Simulation summary

Crystal & Symmetry & System & expt. & Functional & Remark & Result \\
\hline
rhombohedral PbSnSe$_{2}$ & R$\bar{3}$m & (11$\bar{2}$0) facet, t$_{film}$ = 6.4 Å & - & DFT-PBE & - & calculated band gap 0.00 eV \\
Au$_{2}$Al & - & (110) surface slab, ca. 9 Å thick, outermost aluminum exchanged for hafnium & - & DFT-PBE & - & work function 4.57 eV \\
hexagonal RuNiAl$_{6}$ & P$\bar{6}$m2 & substitutional manganese on the ruthenium site, 1 out of 4 & - & DFT-PBE & - & density of states within about 0.4 eV of the Fermi level 0.312 states/eV per atom \\
monoclinic GeSiO$_{4}$ & C2 & (001) facet, t$_{film}$ = 19.0 Å & - & DFT-PBE & - & electron affinity 4.88 eV \\
monoclinic HfZrTi$_{2}$O$_{8}$ & P2 & neutral hafnium antisite on the titanium site (site 1 of 2), 36-atom supercell & - & DFT-PBE & - & calculated widest gap near the Fermi level 2.931 eV; calculated gap between filled and empty levels 2.931 eV \\
tetragonal FeTe & P4/nmm & sheet, 4 layers & FeTe (P4/nmm): work function = 4.43 eV (film, 10 layers, (001) face, UPS) & PBE+D2 & - & work function 4.36 eV \\
orthorhombic NiAuSn$_{8}$ & C222 & - & - & SevenNet-0 (machine-learned potential) & - & lowest optical phonon at the zone centre (negative if imaginary) 27.13 cm⁻¹ \\
monoclinic Mo$_{2}$S$_{3}$Te & P2$_{1}$/m & 2D slab, 1L & - & PET-MAD-S 1.6+D3(BJ) (machine-learned potential) & - & formation energy -0.77 eV/atom \\
L12 Ag3Au & Pm-3m & (111) surface, 9.6 Å film & - & DFT-PBE & - & work function 4.57 eV \\
Ga2ScAlO6 & Cm & - & - & DFT-PBE & - & density 4.569 g/cm³; mean distance to the nearest neighbour 1.892 Å; lattice constant a 12.52 Å; lattice constant b 3.099 Å; lattice constant c 5.920 Å; β of the conventional cell 103.4 ° \\
Ge3Si5 & R3m & - & - & GFN1-xTB (tight binding) & - & calculated widest gap near the Fermi level 0.347 eV; calculated gap between filled and empty levels 0.347 eV \\
trigonal Hf$_{2}$Si$_{3}$C$_{5}$ & P3m1 & substitutional nitrogen on the carbon site (site 5 of 5), 1 out of 15 & - & DFT-PBE & doubtful & net spin moment of the cell 0.000 μB; largest spin moment on one atom 0.000 μB \\
trigonal B$_{2}$NP & P3m1 & neutral phosphorus antisite on the nitrogen site, 36-atom supercell & - & PBE0 & - & calculated widest gap near the Fermi level 1.889 eV; calculated gap between filled and empty levels 1.889 eV \\
orthorhombic titanium monosilicide & Cmmm & (100) facet, t$_{film}$ = 3.6 Å & - & r²SCAN+rVV10 & - & work function 3.82 eV \\
tetragonal TiWPd$_{2}$Si$_{4}$ & P4/mmm & neutral titanium antisite on the palladium site (next to 2 Pd, 8 Si and 4 W), 32-atom cell, μ$_{i}$ = μ$_{i}$(pure element) & - & PET-OMAD-S (machine-learned potential) & - & formation energy 0.57 eV \\
monoclinic TiV$_{3}$Pd$_{4}$Si$_{4}$ & Pm & - & - & SevenNet-l3i5 (machine-learned potential) & - & bulk modulus 177 GPa \\
rhombohedral AlCu & R$\bar{3}$m & (11$\bar{2}$0) facet, t$_{film}$ = 6.9 Å & - & DFT-PBEsol & - & mean distance to the nearest neighbour 2.528 Å; distance between the film's outermost nuclei 5.602 Å; shortest distance between two atoms 2.457 Å \\
H2CuSO5 & P-1 & sheet, 2 layers & - & r²SCAN+rVV10 & - & electron affinity 6.24 eV \\
Ti3IrSi4 & Pm & - & - & DFT-r2SCAN & - & density of states within about 0.4 eV of the Fermi level 0.515 states/eV per atom \\
trigonal HfTaNbC$_{3}$ & P3m1 & neutral tantalum vacancy, 24-atom supercell & - & DFT (LDA) & - & density of states within about 0.4 eV of the Fermi level 0.291 states/eV per atom \\
ZrSiO4 & I41/amd & Cl substituting for O, 1 in 24 & - & DFT (LDA) & doubtful & net spin moment of the cell 0.000 μB; largest spin moment on one atom 0.000 μB \\
orthorhombic NbWMo$_{2}$ & Cmm2 & (010) facet, t$_{film}$ = 6.8 Å & - & PET-MAD-S 1.6 (machine-learned potential) & - & surface energy 2.92 J/m2 \\
tetragonal lanthanum diiodide & I4/mmm & - & - & PBEsol+D3(BJ) & - & density of states within about 0.2 eV of the Fermi level 0.396 states/eV per atom; mean Fermi velocity 4.429 10⁵ m/s \\
trigonal GaAlNAs & P3m1 & (11$\bar{2}$0) facet, t$_{film}$ = 7.1 Å & - & DFT-PBE & - & ionization potential 4.86 eV \\
hexagonal Pd$_{6}$Si$_{2}$Ge & P$\bar{6}$ & - & - & SCAN & doubtful: it includes the strain energy of another functional's geometry & energy of mixing from Pd2Si and Pd2Ge in the P31m structure -19.75 meV/atom \\
hexagonal Cu$_{3}$Sn & P6$_{3}$/mmc & (0001) facet, t$_{film}$ = 6.5 Å & - & WC & - & work function 4.56 eV \\
tetragonal Zn$_{2}$SO & P4/mmm & - & - & DFT (LDA) & - & volume 12.5 Å³/atom \\
alpha-cesium lead bromide & - & - & - & DFT-PBEsol & - & calculated band gap 1.37 eV \\
monoclinic Bi$_{4}$SSe$_{3}$Te$_{2}$ & C2/m & 2D slab, 1L & - & optB86b-vdW & - & electron affinity 4.91 eV \\
2H-LiNbS$_{2}$ & - & neutral niobium vacancy, 32-atom supercell & - & DFT (LDA) & doubtful & net spin moment of the cell 0.124 μB; largest spin moment on one atom 0.021 μB \\
orthorhombic RhNi$_{4}$ & Immm & - & - & r²SCAN+rVV10 & - & density of states within about 0.4 eV of the Fermi level 1.118 states/eV per atom; spin polarisation near the Fermi level -64.05 %; largest spin moment on one atom 0.827 μB \\
tetragonal PdPtS$_{2}$ & I4$_{1}$22 & - & - & revTPSS & - & formation energy -0.24 eV/atom \\